First-principles data

According to DFT-LDA, orthorhombic ZrTa2C (Cmmm) has a cell volume per atom of 15.6 Å³/atom.

At the r2SCAN meta-GGA level, Cs3La3Te5S (Cm) shows a cell volume per atom of 42.2 Å³/atom.

At the r2SCAN meta-GGA level, famatinite Cu3SbS4 (I-42m) (+0.8% biaxial strain in the (100) plane) shows a calculated bandgap energy of 0.00 eV. When unstrained Cu3SbS4 (famatinite, I-42m) is measured, the band gap is 0.74 eV (298 K).

According to r2SCAN meta-GGA, gamma-tellurium(IV) oxide (+3% shear strain between [010] and [001]) has an E_strain of 2.071 meV per atom and a stress in shear of 1.390 GPa.

According to DFT-LDA, monoclinic Ga2InAsS3 (Cm) has a cell volume per atom of 22.8 Å³/atom.

According to r2SCAN+SOC, TiMoC (Pmn21) has a cell volume per atom of 12.5 Å³/atom.

At the GGA-PBEsol level, CsNa2BiBr6 (R3) (-1.2% biaxial strain in the (0001) plane) shows a calculated bandgap energy of 3.57 eV.

At the OFR2 level, Mg4ZnCdO6 (C2/m) shows a m_e* of 0.29 m0.

According to TPSS, rhombohedral strontium hafnium oxide (R-3c) has a cell volume per atom of 13.8 Å³/atom.

At the optPBE-vdW level, orthorhombic platinum ditelluride (Pnnm) shows a cell volume per atom of 27.0 Å³/atom. Experiment gives PtTe2 (P-3m1) a volume of 24.43 Å³/atom (diffraction).

At the DFT-LDA level, rhombohedral tantalum(IV) sulfide (R-3m) (remark: without LO-TO splitting) shows a highest-frequency Γ mode without LO–TO splitting of 378 cm⁻¹. Measurements on TaS2 (2H, P63/mmc) find a highest zone-centre phonon of 400 cm⁻¹ (Raman spectroscopy).

According to BEEF-vdW, YMn2Ge2 (I4/mmm) has a net magnetic moment μ of 0.83 μB per atom.

At the PET-OMAD-S (machine-learned potential) level, Sr2Cu2In (Immm) shows a heat of formation of -0.18 eV/atom.

According to r2SCAN meta-GGA, monoclinic Mg6S5Te (Cm) has a total (electronic + ionic) dielectric constant of 6.6.

According to PET-OMAD-S (machine-learned potential), tetragonal Mg2CdZnSe4 (I-42m) has a bulk elastic modulus of 51 GPa.

According to r2SCAN meta-GGA, cubic ScCuCoGa (F-43m) (remark: doubtful: a missing or small moment may come from starting with too little spin, or none) has a heat of formation of -0.28 eV/atom.

At the GGA-PBEsol level, YSbO4 (I41/amd) shows a minimum optical phonon frequency ω_min at the Γ point (imaginary modes negative) of 53.83 cm⁻¹, a one-third of the trace of the high-frequency dielectric tensor of 4.056, an orientationally averaged refractive index in the long-wavelength limit of 2.014 and a signed birefringence (n_ε − n_ω) of 0.178.

According to rev-vdW-DF2, trigonal Hf2SnSe4Te2 (P3m1) has a cell volume per atom of 27.8 Å³/atom.

At the BEEF-vdW level, hexagonal TiCoGe (P-62m) shows a net magnetic moment μ of 0.13 μB per atom.

At the r2SCAN+D4 level, monoclinic BaSrCaB2O6 (Cm) shows a total (electronic + ionic) dielectric constant of 11.7.

According to optPBE-vdW, orthorhombic V5Si (Cmmm) (at 4.5 GPa) has a cell volume per atom of 13.0 Å³/atom.

At the vdW-DF3-opt2 level, trigonal Ni2In2Ge (P-3m1) shows an average DOS within approximately ±0.2 eV of the Fermi level of 0.394 states/eV per atom.

According to GGA-PBEsol, orthorhombic Sc4PSb3 (Cmmm) has a cell volume per atom of 22.8 Å³/atom.

At the DFT-LDA level, tetragonal MgCd3S4 (I-42m) (remark: doubtful: it includes the strain energy of another functional's geometry) shows a heat of formation of -0.88 eV/atom.

According to HISS, trigonal Ca2Al2Se5 (P-3m1) (+1.5% biaxial strain in the (0001) plane) has a calculated minimum direct band gap of 2.051 eV.

At the DFT-LDA level, tetragonal cadmium thioindate (P-42m) shows a calculated bandgap energy of 1.35 eV. Experiment gives CdIn2S4 (Fd-3m) a band gap of 2.28 eV (300 K, indirect, absorption).

According to PET-OMat-S (machine-learned potential), monoclinic Ga2B2N2SbAs (Cm) has a cell volume per atom of 14.3 Å³/atom.

At the GGA-PBEsol level, tetragonal Y2InCu3 (P4mm) shows a heat of formation of -0.19 eV/atom.

At the r2SCAN+rVV10 level, TiNiSi (C2/m) shows a heat of formation of -0.74 eV/atom.

At the WC level, B27 titanium monosilicide (+1.6% biaxial strain in the (100) plane) shows an average DOS within approximately ±0.2 eV of the Fermi level of 0.319 states/eV per atom.

At the LAK level, SrPd2Al3 (P6/mmm) shows an average DOS within approximately ±0.2 eV of the Fermi level of 0.534 states/eV per atom.

According to r2SCAN+rVV10, fcc elemental silver has an average DOS within approximately ±0.4 eV of the Fermi level of 0.253 states/eV per atom, a Drude plasma energy ħω_p averaged over directions of 9.407 eV and a directionally averaged resistivity–mean free path product of 8.411 10⁻¹⁶ Ω m². Experimentally, it has a plasma energy of 9.2 eV (Drude plasma energy).